Calculated properties

With LDA, we obtain for the (001) surface of CdCl2 (Pnnm) (5.8 Å film) an ionization potential of 7.5 eV. Calculations on a (112̄0)-oriented rhombohedral SrHfSbBi surface (R3m, No. 160) (8.5 Å film) with PBEsol yield an ionization potential of 3.7 eV. Calculations on an ultrathin sheet of rhombohedral PbSnI₆ (R3, No. 146) (2 layers) with r2SCAN+rVV10 yield an ionization potential of 6.4 eV. With vdW-DF-cx, we obtain for a (112̄0)-oriented rhombohedral CsRbClI surface (R3m, No. 160) (10.2 Å film) an ionization potential of 4.9 eV. Calculations on a (101̄1) slab of lonsdaleite (carbon) (16.4 Å film, hydrogen-capped) with PBE yield an ionization potential of 3.0 eV. In the lab, GeSe (orthorhombic layered, Pnma) shows an ionisation energy of 5.48 eV (XPS). Calculations on an ultrathin sheet of alpha-germanium monoselenide (2 layers) with rev-vdW-DF2 yield an ionization potential of 4.7 eV. Calculations on the (100) surface of Al2NP (P-4m2) (16.0 Å film) with PBEsol yield an ionization potential of 4.8 eV. Calculations on a (110)-oriented cubic TlAs surface (F4̄3m, No. 216) (9.0 Å film) with PBE yield an ionization potential of 4.7 eV. Calculations on a (112̄0)-oriented rhombohedral IGZO surface (R3m, No. 160) (8.2 Å film) with PBE yield an ionization potential of 5.9 eV. Calculations on a sheet of ZrNBr (Pmmn) (2 layers) with r2SCAN+D3(BJ) yield an ionization potential of 6.7 eV. With PBEsol, we obtain for a (010)-oriented orthorhombic InGaN₂ surface (Pmc2₁, No. 26) (11.7 Å film) an ionization potential of 5.2 eV. With WC, we obtain for a (100)-oriented orthorhombic Ga₅P₂As₃ surface (Imm2, No. 44) (3.9 Å film) an ionization potential of 5.3 eV. With PBE, we obtain for a (112̄0)-oriented trigonal CdAl₂HfO₆ surface (P3̄m1, No. 164) (3.4 Å film) an ionization potential of 6.5 eV. Measurements on ZnSe (F-43m) find an ionisation energy of 6.82 eV (vacuum-cleaved surface). Calculations on a (101̄0)-oriented hexagonal zinc(II) selenide surface (10.5 Å film) with HSE06@PBE yield an ionization potential of 6.4 eV. With HSE06+D3(BJ), we obtain for a (112̄0)-oriented hexagonal Na₆SbBi surface (P6̄m2, No. 187) (13.6 Å film) an ionization potential of 3.8 eV. Calculations on a (010)-oriented monoclinic ScAlGaN₃ surface (C2/c, No. 15) (13.9 Å film) with r2SCAN yield an ionization potential of 4.3 eV.